According to r2SCAN, Cu5La5Ni2 [Cmcm, no. 63] has a density of 7.01 g/cm³, an energy above competing phases of 19 meV/atom, a cohesive energy of 4.23 eV/atom and a states at Fermi level of 0.78 per eV per atom. At the r2SCAN+rVV10 level, NiAs-type PtSn [P63/mmc] shows a density of 12.95 g/cm³, an energy above competing phases of -83 meV/atom, a cohesive energy of 5.35 eV/atom and a states at Fermi level of 0.34 per eV per atom. Experimentally, it has a density of 13.18 g/cm³ (niggliite, nickeline group). According to r2SCAN, Sc5GaS4 [I4/m] has a density of 3.82 g/cm³, an energy above competing phases of 17 meV/atom, a cohesive energy of 5.29 eV/atom and a states at Fermi level of 0.34 per eV per atom. At the derived from HSE06, and from the study of a defect (r2SCAN, against HSE06's band edges, with one trapped carrier's self-interaction removed) level, a substitutional lithium impurity at the zinc site (Li_Zn) in zincite (zinc oxide) shows a distance of the dopant's acceptor level from the nearer band edge of 0.37 eV. At the r2SCAN+U, at the ground state's structure level, BaCdCl4 [P4/nbm, no. 125] shows an estimated depth of Ce³⁺'s 5d level below the conduction band of 0.90 eV. According to r2SCAN, Nd5Te7 [C2/m, no. 12] has a bulk modulus of 49 GPa. According to PBEsol, Fe2Ga3 [P-3m1, no. 164] has a computed band gap of 0.00 eV. According to r2SCAN, a dilute Nb impurity in Hf6N8Sc [Fm-3m, no. 225] has a heat of solution of Nb of -1.00 eV, a heat of solution of Nb at saturation of 0.43 eV and a change of volume by one atom of Nb of 0.6 Å³. According to r2SCAN, Ag3InSr2 [Cm, no. 8] has a computed band gap of 0.00 eV. At the PBEsol level, a (10-14)-oriented N2Zr3 surface [R-3c, no. 167] shows a surface energy of 2.36 J/m2. According to r2SCAN+rVV10, Co2InTh2 [P4/mbm, no. 127] has a bulk modulus of 110 GPa. According to r2SCAN+rVV10, a (100)-oriented Ag4CdGe2S7 surface [Cc, no. 9] has a surface energy of 0.50 J/m2. According to r2SCAN+rVV10, GaLiMgPd [F-43m, no. 216] has a volume of 14.9 Å³/atom. At the DD-r2SCANH with spin-orbit coupling level, cubic CaZrO3 [Pm-3m] shows a computed band gap of 5.90 eV. According to r2SCAN, a dilute Pd impurity in C2Hf2Nb [C2/c, no. 15] has a heat of solution of Pd on C's site of 3.20 eV, a heat of solution of Pd on C's site at saturation of 4.23 eV and a change of volume by one atom of Pd on C's site of 13.3 Å³. According to optB86b-vdW, titanium tritelluride [P2_1/m, no. 11] has a density of 6.66 g/cm³, an energy above competing phases of 24 meV/atom and a states at Fermi level of 0.39 per eV per atom. According to PBE0, FeGa8O28Si7 [P1, no. 1] has a volume of 11.2 Å³/atom. At the r2SCAN level, an interstitial magnesium atom (Mg_i) in Fe2P2Rb [I4/mmm, no. 139] (remark: may include the filling of a band) shows a binding energy of one added Mg atom of -1.37 eV and a voltage for one added Mg atom of -0.69 V. At the r2SCAN level, Th3InC2 [P63/mmc] shows a shear modulus of 38 GPa and a Young's modulus of 99 GPa. At the r2SCAN level, the (210) surface of NiIrSi [F-43m] (no spin) shows a work function of 5.09 eV. According to r2SCAN, YMn8Fe4 [Cm] has a shear modulus of 65 GPa and a Young's modulus of 154 GPa. According to HSE06+D3, BeSe4Zn3 [I-42m, no. 121] has a computed least direct gap of 3.13 eV, a computed band gap with spin-orbit coupling of 2.98 eV, a density of 5.26 g/cm³ and an energy above competing phases of 11 meV/atom. At the r2SCAN level, Ga16Hf6Rh7 [Fm-3m, no. 225] shows a formation energy of -0.65 eV/atom. According to r2SCAN+rVV10, F8Tl2Zn3 [R-3m, no. 166] has a volume of 16.1 Å³/atom. According to HSE06, CaCoCr2Mg28O32 [Fmm2, no. 42] has a volume of 9.5 Å³/atom. According to r2SCAN, Ba2Cu2HfSe5 [C2/m, no. 12] has a density of 6.46 g/cm³, an energy above competing phases of -4 meV/atom and a cohesive energy of 4.60 eV/atom. At the r2SCAN level, monazite-type lanthanum vanadate shows a volume of 13.9 Å³/atom. Experiment gives it a volume of 13.90 Å³/atom (293 K, diffraction). At the r2SCAN+rVV10 level, the (0001) surface of BaNi [R-3m] shows a work function of 2.78 eV. At the r2SCAN+rVV10 level, a (001)-oriented chromium sulfide bromide surface [Pmmn, no. 59] shows a surface energy of 0.13 J/m2. At the r2SCAN level, a neutral copper-site vacancy (V_Cu) in Cu2RbSe4Ta [Ama2, no. 40] shows a change of the net moment by a vacancy of 0.00 μB. At the r2SCAN level, Ge4O9Sn [C2, no. 5] shows a depth of the self-trapped hole's level of 1.89 eV and a hole self-trapping energy of 0.799 eV. At the HSE06 level, RhSSn [P2_1/c, no. 14] shows a computed least direct gap of 0.91 eV and a computed band gap with spin-orbit coupling of 0.56 eV.